r²SCAN+U run on NaMnCrF6 [P42nm, #102] finished: volume = 12.6 Å³ per atom [experiment: NaMnCrF6 (P321): volume 12.98 Å³/atom (diffraction)]
r2SCAN run on Sr2Pb [Pnma] finished: volume = 39.1 Å³ per atom [experiment: volume 38.47 Å³/atom (diffraction)]
r²SCAN+rVV10 run on VMnFe2Sb2 [P-4m2, #115] finished: volume = 17.1 Å³ per atom
r²SCAN+U run on LiV2Br6 [Fdd2, #43] finished: volume = 26.6 Å³ per atom